Computed values

* TaNb3BiAsP2 in Pmm2, 1 + 1 superlattice: rSCAN density of states within about 0.4 eV of the Fermi level 0.344 states/eV per atom
* Pb2GeSi in P-4m2: PBEsol density of states within about 0.4 eV of the Fermi level 0.141 states/eV per atom
* Li2TaNbN2Cl2 in P-6m2, 1 + 1 superlattice: r2SCAN+rVV10 (remark: doubtful) density of states within about 0.4 eV of the Fermi level 0.393 states/eV per atom
* Co2NiPtSi4 in Pmm2, 1 + 1 superlattice: WC (remark: doubtful) density of states within about 0.4 eV of the Fermi level 0.450 states/eV per atom
* GaAlBiSb in P3m1, 2 + 2 superlattice: PBEsol density of states within about 0.4 eV of the Fermi level 0.063 states/eV per atom
* Au2CuIn in Pmmm: LDA density of states within about 0.4 eV of the Fermi level 0.296 states/eV per atom
* Ga2AlInN2As2 in P3m1, 1 + 1 superlattice: r2SCAN density of states within about 0.4 eV of the Fermi level 0.173 states/eV per atom
* InAlGaN2Sb in Cm, 1 + 1 superlattice: PBE+D3(BJ) density of states within about 0.4 eV of the Fermi level 0.182 states/eV per atom
* RuPtNi2Si4 in Pm, 1 + 1 superlattice: PBE (remark: doubtful: the average over energy may be far from the value at the Fermi level itself, and can even change the other way) density of states within about 0.4 eV of the Fermi level 0.330 states/eV per atom
* PdCuInBi in P3m1: optB88-vdW density of states within about 0.4 eV of the Fermi level 0.426 states/eV per atom
* HfTiSe2TeS in P3m1, 1 + 1 superlattice: LDA (remark: doubtful) density of states within about 0.4 eV of the Fermi level 0.251 states/eV per atom
* TiTaSiGe in Pmm2: LDA density of states within about 0.4 eV of the Fermi level 0.527 states/eV per atom
* AgPb in P4/mmm, 1 + 1 superlattice: SCAN density of states within about 0.4 eV of the Fermi level 0.336 states/eV per atom, Drude plasma energy (mean over directions) 7.604 eV, Drude plasma energy (in the basal plane) 7.572 eV, Drude plasma energy (along c) 7.666 eV, resistivity times mean free path, ρλ (mean over directions) 11.26 10⁻¹⁶ Ω m², resistivity times mean free path, ρλ (in the basal plane) 11.39 10⁻¹⁶ Ω m²
* InBSb2 in P-4m2: r2SCAN+D3(BJ) density of states within about 0.4 eV of the Fermi level 0.108 states/eV per atom
* PtCoSi2 in Pmc2_1: r2SCAN density of states within about 0.4 eV of the Fermi level 0.222 states/eV per atom
* Li2Mg2BiAs in Pmm2, 3 + 3 superlattice: PBE density of states within about 0.4 eV of the Fermi level 0.134 states/eV per atom
* Be2YNbSiGe in P3m1, 1 + 1 superlattice: WC density of states within about 0.4 eV of the Fermi level 0.246 states/eV per atom
* CoPd in P-6m2, 1 + 1 superlattice: PBE density of states within about 0.4 eV of the Fermi level 1.144 states/eV per atom, spin polarisation near the Fermi level -72.84 %, largest spin moment on one atom 1.976 μB [observed: Co0.5Pd0.5 (alloy, Fm-3m): ordered moment 1.97 μB (for Co, magnetic diffuse neutron scattering)]
* AgAu in P3m1, 4 + 4 superlattice: TPSS (remark: doubtful) density of states within about 0.4 eV of the Fermi level 0.274 states/eV per atom
* Ni2BC in Pmma, 1 + 1 superlattice: PBEsol density of states within about 0.4 eV of the Fermi level 0.434 states/eV per atom
* TaNb3Bi2P2 in Pmm2: PBEsol density of states within about 0.4 eV of the Fermi level 0.453 states/eV per atom
* Sc2Ag4MgAl in P4/nmm, 2 + 2 superlattice: PBEsol density of states within about 0.4 eV of the Fermi level 0.510 states/eV per atom
* fcc calcium metal: RPBE density of states within about 0.4 eV of the Fermi level 1.109 states/eV per atom, Drude plasma energy (mean over directions) 4.812 eV, resistivity times mean free path, ρλ (mean over directions) 11.66 10⁻¹⁶ Ω m²
* tungsten mononitride (WN) in P6_3/mmc: PBEsol density of states within about 0.4 eV of the Fermi level 0.343 states/eV per atom